In experiments on MgO (Fm-3m), the volume is 9.35 Å³/atom (300 K, diffraction).
Q: What does MACE-MPA-0 (machine-learned potential) give for wurtzite MgO?
A: The mean atomic volume is 12.1 Å³/atom.

Q: What does PBEsol give for a N_{O} center (4-fold site) in hexagonal La2O3 [No. 164] (substituted fraction x = 1/18)?
A: The net spin magnetic moment per cell is 1 Bohr magnetons and the largest atomic spin magnetic moment is 0.437 Bohr magnetons.

Q: What does PBEsol give for TiTaNbC3 [No. 156]?
A: The E_f is -0.77 eV per atom.

Q: What does rev-vdW-DF2 give for the (100) surface of BaAl2Te4 [I422] (12.7 Å film) (remark: doubtful: it includes the strain energy of another functional's geometry)?
A: The surface formation energy is 0.31 J/m².

Q: What does PBEsol give for a (11-20)-oriented surface of CdHgSe2 [No. 156] (6.5 Å thick)?
A: The electron affinity (EA) is 4.31 eV.

Q: What does LDA give for a (001)-oriented surface of CrB-type NiB (7.5 Å thick)?
A: The WF is 5.42 eV.

Q: What does PBE give for the (111) surface of diamond cubic Si [Fd-3m] (15.8 Å film, hydrogen-capped)?
A: The electron affinity (EA) is 3.83 eV.

Task: estimate the optB88-vdW result for a Ga_{Si} center (site 3 of 4) in HfTiSi4 [No. 38] (dopant: Ga, 25%).
Answer: N(E) within ~0.4 eV of EF 0.311 states/eV per atom

Q: What does r²SCAN give for B2TaNbO8 [No. 119]?
A: The E_f is -2.85 eV per atom.

Task: estimate the rev-vdW-DF2 result for a free-standing 2D crystal of NbSSe [No. 160] (1 monolayer) (remark: doubtful).
Answer: WF 5.83 eV

Task: estimate the PBEsol result for a (11-20)-oriented surface of CoAg [No. 187] (8.0 Å thick).
Answer: WF 4.29 eV

Task: estimate the MACE-MPA-0 (machine-learned potential) result for YBiAlGaO6 [No. 146].
Answer: bulk elastic modulus 134 GPa

Q: What does MACE-MPA-0+D3(BJ) (machine-learned potential) give for a neutral Ge-on-Ti antisite in Mg2TiGeO6 [R3] (40-atom cell, from the pure elements)?
A: The energy of formation is 3.70 eV.

Task: estimate the Stillinger-Weber (force field) result for Cd2Hg2SeTe3 [No. 160].
Answer: bulk elastic modulus 45 GPa

Task: estimate the r²SCAN+rVV10 result for a Br_{S} center (3-fold site) in Sb2S3 [No. 12] (substituted fraction x = 1/18).
Answer: net spin magnetic moment per cell 1 Bohr magnetons and largest atomic spin magnetic moment 0.235 Bohr magnetons

Task: estimate the WC result for TaNbW2 [P2/m].
Answer: N(E) within ~0.4 eV of EF 0.679 states/eV per atom